Computed values

Within GGA-PBEsol, Hf2GeSiO8 (I-4m2) (+1.5% shear strain between [110] and [001]) is found to have an electron effective mass of 0.55 m0.
Within GW (G0W0 from PBE), ZnO (P6_3/mmc) is found to have a theoretical band gap of 1.75 eV. As measured, ZnO (P63mc) has a band gap of 3.2 eV (bulk).
Within PET-OMAD-S (machine-learned potential), PbSnSSe (C2) is found to have a maximum phonon frequency at Γ (simulation cell) of 194.2 1/cm and an energy per atom referenced to the P2/m atomic arrangement of -5.187 meV per atom.
A free-standing 2D crystal of CrMoO6 was studied in LDA+U, where its electron effective mass equals 0.81 m0.
Na4SeSO8 (F222) was studied in HSE06+D3(BJ), where its theoretical lowest direct bandgap equals 5.954 eV.
Within GGA-PBE, ZrWO5 (I4mm) is found to have a theoretical band gap of 1.39 eV.
Within rSCAN, CaMn2As2 (P-3m1) (+2% biaxial strain in (0001), no Poisson relaxation) is found to have a net magnetization of 0.00 μB/atom.
GeTiO4 (Pmn21) (on the lattice of GeSiO4) was studied in GLLB-SC, where its directional harmonic mean hole mass ⟨1/mh*⟩⁻¹ equals 1.835 m0.
Within GGA-PBE, Ga2AlAs3 (P6_3mc) is found to have an average volume per atom of 23.7 Å³/atom.
Within GGA-PBEsol, HfAu (Pm-3m) (remark: doubtful) is found to have an electronic density of states near the Fermi level (within about 0.2 eV) of 1.261 states/eV per atom.
Within GGA-PBEsol, YTaO4 (P-4m2) is found to have a directional harmonic mean hole mass ⟨1/mh*⟩⁻¹ of 1.321 m0.
Within GGA-PBEsol, Ba3TaTi2O9 (Cmmm) is found to have a compression modulus of 178 GPa.
Within PET-OMat-S (machine-learned potential), Ca4Bi2O (I4/mmm) is found to have a C44 of 23.91 GPa, a νH of 0.234, an isotropic aggregate VP of 3.972 km/s, a vt (polycrystal) of 2.341 km/s and a Debye characteristic temperature from elastic data of 257.3 K.
Within MACE-MPA-0+D3(BJ) (machine-learned potential), Zn2SiO4 (I-42d) (shear strain of +2.25% between the [110] and [001] directions) is found to have a strain-induced change in total energy of 1.183 meV per atom and a τ_shear of 1.452 GPa.
Within CHGNet 0.3.0 (machine-learned potential), cubic WO3 is found to have an average volume per atom of 14.4 Å³/atom. As measured, WO3 (P21/c) has a volume of 13.22 Å³/atom (diffraction).
Within PBE+D3(BJ), MgZnO2 (Pmma) (+2% biaxial strain in (100), no Poisson relaxation) is found to have a strain-induced change in total energy of 8.288 meV per atom and an average in-plane normal stress (+ tensile, − compressive) of 5.827 GPa.